Simulation summary

At the PET-MAD-S 1.6+D3(BJ) (machine-learned potential) level, Al3PAsSb (Imm2) shows a volume per atom of 24 Å³ per atom. According to DFT-r2SCAN, cubic ordered Ta₀.₅Nb₀.₅W (F4̄3m) has a lowest zone-centre optic mode frequency (negative when imaginary) of 160.4 1/cm. At the PBE+D3(BJ) level, hexagonal AlB₂N₂P (P6̄m2) (at 3 GPa) (remark: doubtful: the gap is so narrow that the bands may be crossed or inverted) shows a computed lowest direct band-gap energy E_dir of 0.057 eV. In the lab, MgNb2O6 (Pbcn) shows an optical gap of 4.2 eV (single crystal, 15 K, optical absorption edge). According to revPBE, MgNb2O6 (Pbcn) has a computed energy band gap of 3.7 eV. According to rev-vdW-DF2, rhombohedral YGaN₂ (R3̄m) (remark: doubtful) has an electron effective mass of 0.42 m0. At the DFT-PBEsol level, orthorhombic AgAuS (Cmcm) shows a volume per atom of 20 Å³ per atom. According to PET-MAD-S 1.6 (machine-learned potential), Sn4Ge9Si3 (P3m1) has a ΔHf of 0.1 eV per atom. In experiments on BeO (P63mc), the volume is 6.90 Å³/atom (diffraction). According to MACE-MPA-0 (machine-learned potential), BeO (F-43m) has a volume per atom of 7 Å³ per atom. According to PBE+D3(BJ), tetragonal Cs₂PbZnBr₆ (I4/m) (remark: doubtful: it includes the strain energy of another functional's geometry) has a ΔHf of -1.5 eV per atom. At the DFT-PBE level, InGaAlN3 (Cm) (remark: doubtful: it includes the strain energy of another functional's geometry) shows a ΔHf of -0.5 eV per atom. According to SevenNet-l3i5 (machine-learned potential), orthorhombic ordered Cd₀.₄Zn₀.₆O (Imm2) has a volume per atom of 14 Å³ per atom. According to DFT (LDA), L12 trinickel silicide has a bulk modulus K of 257 GPa. At the DFT-PBEsol level, CuAu-ordered Al₀.₅In₀.₅As (ε_biax = +1.2% in the (001) plane) shows a strain perpendicular to the (001) plane of -1.336 %. At the DFT-r2SCAN level, orthorhombic ZrTiTa₂Si₂ (Amm2) shows a maximum first-shell Si–neighbour separation r_max of 2.971 angstrom. At the PET-OMat-S (machine-learned potential) level, trigonal CrTiNbN₃ (P3̄m1) (ordered, space group P3̄m1, 33% unlike pairs) shows a bulk modulus K of 251 GPa. According to DFT-PBE, tetragonal ordered Sn₀.₅Ge₀.₅Se (P4/mmm) has a volume per atom of 26 Å³ per atom. At the DFT-PBEsol level, orthorhombic MnVO₄ (Cmmm) shows an a of 6.290 angstrom, a cell length b of 6.356 angstrom, a unit cell dimension c of 2.807 angstrom, a ρ of 5.027 g/cc and an average nearest-neighbor distance ⟨dNN⟩ of 1.884 angstrom. According to DFT-HSE06, tetragonal Sr₂Mg₃As₂O₂ (I4/mmm) has a computed lowest direct band-gap energy E_dir of 2.044 eV. According to rVV10, monoclinic AlB₃N₄ (C2/m) (+1% biaxial strain in (001), no Poisson relaxation) has a strain energy per atom of 2.841 meV atom⁻¹ and an average in-plane stress (tensile positive) of 4.647 GPa. At the DFT-PBEsol level, InAl2As2Bi (P3m1) shows a bulk modulus K of 50 GPa. At the DFT-PBEsol level, orthorhombic CrMnTe₂ (Pmma) (orthorhombic Pmma input geometry) shows a volume per atom of 21 Å³ per atom. At the DFT-PBE level, trigonal BaSrCaMgSi₂O₈ (P3m1) (uniaxial [0001] strain of -1.5%) shows a computed energy band gap of 4.8 eV. At the DFT-PBEsol level, tetragonal BaCaTi₂O₆ (P4/mmm) (in the SrCaTi₂O₆ lattice) shows an average nearest-neighbor distance ⟨dNN⟩ of 2.075 angstrom and a mean distance d_avg of the 12 nearest atoms from the Ba site of 2.787 angstrom. Experimentally, CdTe (P63mc) has a band gap of 1.47 eV (film, UV-Vis absorption). According to DFT-HSE06, wurtzite cadmium telluride has a computed energy band gap of 1.6 eV. At the vdW-DF level, CsCl-type CoGa shows a density of states within about 0.2 eV of the Fermi energy of 0.703 states/eV per atom and a Fermi velocity averaged over the Fermi surface of 2.499 10⁵ m/s. At the MACE-MPA-0 (machine-learned potential) level, cubic CdZnAl₄O₈ (F4̄3m) shows a ΔHf of -2.7 eV per atom. According to PBE0@PBE, trigonal HfSi₃O₈ (P3m1) has a computed lowest direct band-gap energy E_dir of 6.940 eV. At the DFT (LDA) level, KCs3BrICl2 (P4/mmm) (remark: doubtful) shows a mh* (harmonic average over directions) of 0.888 m0. At the DFT-r2SCAN level, cubic Si₄C₃Ge (P4̄3m) shows a lowest zone-centre optic mode frequency (negative when imaginary) of 216.4 1/cm. At the PW91 level, tetragonal SrVO₂Se (P4/mmm) (in the SrNbO₂Se lattice) (remark: doubtful) shows a net magnetic moment μ of 0.2 Bohr magnetons per atom. According to MACE-MPA-0 (machine-learned potential), orthorhombic silver niobium oxide (Cmcm) has a ΔHf of -1.9 eV per atom. At the r2SCAN+SOC level, L12 TaIr₃ (Pm3̄m) shows a second-order elastic constant C44 of 271.6 GPa, a VRH Poisson's ratio of 0.234, a longitudinal sound speed in the polycrystalline material of 5.525 km s⁻¹, an aggregate shear-wave velocity VS of 3.255 km s⁻¹ and an elastic-constant Debye temperature TD of 437.4 K.